DFT results

crystal  symmetry  system  functional  remark  result  measured
O2 Pb1 Se1 Ti1  P4/mmm  on the lattice of PbTiO2S  DFT (LDA)  without LO-TO splitting  highest-frequency Γ mode without LO–TO splitting 404 1/cm  -
Co1 Mo1 Si1  F-43m  -  DFT-PBEsol  -  net magnetization 0.00 μB/atom  -
MnFePdPt  Pmm2  on the lattice of MnFePdNi  DFT (LDA)  -  density of states N(E) averaged over approximately EF ± 0.2 eV 1.301 states/eV per atom; mean magnitude of the group velocity on the Fermi surface 2.317 10⁵ m/s; spin polarization near the Fermi level 32.22 %; largest atomic spin magnetic moment 2.291 Bohr magnetons  -
C4 V1 Zr5  P-3m1  -  DFT-PBEsol  -  density of states N(E) averaged over approximately EF ± 0.2 eV 0.318 states/eV per atom  -
KBiTe2  R-3m  -  MACE-MPA-0 (machine-learned potential)  -  formation energy -0.65 eV atom⁻¹  -
delta′-niobium mononitride  -  +1.6% uniaxial strain along [1-100]  DFT-PBEsol  -  V/N 10.7 Å^3/atom  unstrained NbN (P63/mmc): volume = 10.55 Å³/atom (diffraction)
InVO4 (indium vanadate)  I41/a  +1.5% uniaxial strain along [110]  DFT-PBE  -  computed band-gap energy 1.66 eV  -
rock-salt SnSe  Fm-3m  +1.5% uniaxial strain along [001], other dimensions held  DFT-r2SCAN  -  E_strain 2.414 meV/atom; uniaxial tensile stress (negative in compression) 1.840 GPa  -
Bi1 Li1 O6 Ti2  P4/mmm  -  DFT-PBE  -  V/N 11.8 Å^3/atom  -
C1 Hf1 N4 Zr4  Imm2  +0.75% shear strain between [100] and [001]  DFT-PBEsol  -  mean distance to the closest neighbouring atom 2.259 Å; shortest center-to-vertex distance in the Hf coordination polyhedron 2.231 Å; maximum first-shell Hf–neighbour separation r_max 2.282 Å  -
monoclinic HfO2  P21/c  -1% uniaxial strain along [001]  DFT-PBEsol  -  V/N 11.2 Å^3/atom  unstrained HfO2 (P21/c): volume = 11.53 Å³/atom (diffraction)
CsCl-type PdMn  -  -  DFT-PBE  -  net magnetization 0.00 μB/atom  -
Pt2 S6 Sn1  P-31m  +1% biaxial strain in the (0001) plane  PBE+D3(BJ)  doubtful  mean high-frequency relative permittivity 11.48; mean long-wavelength refractive index 3.388  -
Hf3Ti2N5  I4/mmm  -  DFT-PBE  -  density of states N(E) averaged over approximately EF ± 0.2 eV 0.379 states/eV per atom  -
CoSi (cobalt monosilicide)  Pmmn  -  DFT-PBE  -  V/N 11.2 Å^3/atom  -
Si5Ge2Sn3  Cm  +3% biaxial strain in the (001) plane  DFT (LDA)  -  E_strain 16.66 meV/atom; average in-plane stress (tensile positive) 3.666 GPa  -
Cu1 Ga1 S1 Se1  Pmm2  -  DFT-r2SCAN  -  computed minimum vertical band gap 0.526 eV  Cu1 Ga1 S1 Se1 (I-42d): band gap = 2.08 eV (experimental value quoted from Samanta)
rutile vanadium dioxide  P42/mnm  +1.6% biaxial strain in the (100) plane, other dimensions held  DFT-r2SCAN  -  net magnetization 0.33 μB/atom  -
Ni6 Pt1  C2/m  no spin  DFT-PBEsol  -  energy with respect to the ferromagnetically initialized state 45.03 meV per Ni atom  -
Ni5Cu3In4  P3m1  +2% uniaxial strain along [0001], other dimensions held  DFT-PBEsol  -  mean distance to the closest neighbouring atom 2.580 Å; shortest center-to-vertex distance in the Ni coordination polyhedron 2.554 Å; maximum first-shell Ni–neighbour separation r_max 3.104 Å  -
B1 Bi1 O4  I-4  -  DFT-PBEsol  -  density ρ 5.708 g/cc; mean distance to the closest neighbouring atom 1.567 Å; lattice parameter along the a axis 4.952 Å; lattice constant c 6.734 Å; ⟨dNN⟩ (Bi site, 4-fold coordination) 2.043 Å  -
Mg4CdZnAs4  Pm  -  PW91  -  directionally averaged hole effective mass (harmonic mean) 0.329 m_0  -
NaH2As3O9  P-1  -1% biaxial strain in the (001) plane  SevenNet-l3i5+D3(BJ) (machine-learned potential)  -  V/N 11.6 Å^3/atom  unstrained NaH2As3O9 (P-1): volume = 11.56 Å³/atom (diffraction)
Mg1 S6 Se2 Zn7  P3m1  -  DFT-PBEsol  -  electron effective mass 0.16 m_0  -